{"compound": "PbCl2", "system": "sheet, +0.5% uniaxial strain along a shortest lattice vector", "method": "DFT-PBE", "calculated band gap [eV]": 2.99}
{"compound": "cubic RbCaBr3", "space_group": "Pm-3m", "method": "r2SCANh", "calculated band gap [eV]": 5.49}
{"compound": "tetragonal ZnO", "space_group": "P4/mmm", "system": "-1.2% biaxial strain parallel to (001)", "method": "DFT (LDA)", "remark": "doubtful", "mean in-plane stress, positive in tension [GPa]": -7.771}
{"compound": "cubic Rh", "space_group": "Fm-3m", "method": "DFT-PBE", "volume [Å³ per atom]": 14.2, "experimental value": "volume = 13.75 Å³/atom (diffraction)"}
{"compound": "trigonal AgLiClBr", "space_group": "P3m1", "system": "+3% (10-10) biaxial strain, out-of-plane dimension fixed", "method": "HSE06@PBE", "calculated band gap [eV]": 3.34}
{"compound": "rutile HfO2", "space_group": "P42/mnm", "method": "DFT (r2SCAN)", "shear modulus (Hill average) [GPa]": 108.7, "Young's modulus (Hill average) [GPa]": 281.2, "elastic constant C11 [GPa]": 284.9, "elastic constant C12 [GPa]": 200.2, "elastic constant C13 [GPa]": 153.9, "experimental value": "HfO2 (P21/c): shear modulus = 109.2 GPa (powder, sonic resonance at room temperature); HfO2 (monoclinic, P21/c): Young's modulus = 240 GPa (298 K)"}
{"compound": "trigonal In4TeSe2S", "space_group": "P3m1", "method": "PBE+D3(BJ)", "bulk modulus [GPa]": 26}
{"compound": "tetragonal K2Na2OI2", "space_group": "I4/mmm", "system": "at 1 gigapascals", "method": "DFT-PBEsol", "volume [Å³ per atom]": 28.9}
{"compound": "trigonal InAlNSb", "space_group": "P3m1", "method": "r2SCAN+SOC", "volume [Å³ per atom]": 21.6}
{"compound": "B2 CoAl", "space_group": "Pm-3m", "method": "EAM (force field)", "remark": "without LO-TO splitting", "highest zone-center phonon frequency [cm⁻¹]": 293}
{"compound": "tetragonal CrNbO4", "space_group": "I-4m2", "system": "+1% biaxial strain parallel to (110)", "method": "r2SCAN+rVV10", "largest spin moment on one atom [μB]": 2.856}
{"compound": "monoclinic PtCo", "space_group": "C2/m", "method": "DFT (LDA)", "remark": "doubtful: it includes the strain energy of another functional's geometry", "formation energy [eV per atom]": 0.02, "experimental value": "PtCo (P4/mmm): formation enthalpy = -26.8 kJ/mol (ordered)"}
{"compound": "CrBi2S2Te2", "system": "two-dimensional (2D) nanosheet", "method": "hybrid DFT (HSE06)", "net magnetic moment [μB per atom]": 0.57}
{"compound": "trigonal NbW2MoSe8", "space_group": "P3m1", "system": "-3.6% biaxial strain parallel to (0001)", "method": "GFN1-xTB (tight binding)", "volume [Å³ per atom]": 17.6}
{"compound": "W3MoSe8", "space_group": "P-6m2", "system": "at 8 GPa", "method": "DFT (LDA)", "calculated smallest direct gap [eV]": 1.295}
{"compound": "monoclinic HfTi", "space_group": "C2", "method": "PET-OMAD-S (machine-learned potential)", "formation energy [eV per atom]": 0.03}